Formula & Symmetry & Case & Theory & Remark & Result & experimental value \\
\hline
PdV$_4$Zn & P4/mmm, #123 & at the lattice parameters of V$_4$NiZn & LDA (VWN) & - & mean density of states in a window of roughly ±0.2 eV centred on E$_F$ 0.976 states/eV per atom & - \\
CaCuNiSi & P6$_3$mc, #186 & - & r2SCAN & - & mean density of states in a window of roughly ±0.2 eV centred on E$_F$ 0.376 states/eV per atom & - \\
PtTi$_4$Zn & P4/mmm, #123 & - & LDA & - & mean density of states in a window of roughly ±0.2 eV centred on E$_F$ 0.742 states/eV per atom & - \\
Al5N2P2Sb & R3m & - & N12 & doubtful & mean density of states in a window of roughly ±0.2 eV centred on E$_F$ 0.252 states/eV per atom & - \\
Mn3Si & Fm-3m & -3.6% uniaxial strain along [001], other dimensions held & HSE06 & - & mean density of states in a window of roughly ±0.2 eV centred on E$_F$ 0.330 states/eV per atom; spin polarization P close to the Fermi level -100 %; largest local magnetic moment (spin contribution) 1.144 μ_B & unstrained Mn3Si (D0_3, Fm-3m): ordered moment 0.19 μB (for Mn, 4.2 K, B/D sites) \\
AlBCd$_4$Ir$_4$ & C2/m, #12 & at the lattice parameters of Ir$_4$In$_4$AlB & BEEF-vdW & - & mean density of states in a window of roughly ±0.2 eV centred on E$_F$ 0.363 states/eV per atom & - \\
As$_2$In$_3$P$_2$Sb & Amm2, #38 & - & r2SCAN & - & mean density of states in a window of roughly ±0.2 eV centred on E$_F$ 0.226 states/eV per atom & - \\
L12 MnPt$_3$ & - & under biaxial strain of +1% in the (111) plane & PBEsol & - & mean density of states in a window of roughly ±0.2 eV centred on E$_F$ 0.825 states/eV per atom; average Fermi velocity 4.006 10⁵ m/s; spin polarization P close to the Fermi level 28.75 %; largest local magnetic moment (spin contribution) 3.790 μ_B; energy relative to the unstrained structure 3.951 meV per atom; average in-plane stress (tensile positive) 4.207 GPa & unstrained MnPt3 (Pm-3m): ordered moment 3.6 μB (for Mn, 77 K, neutron diffraction with magnetization) \\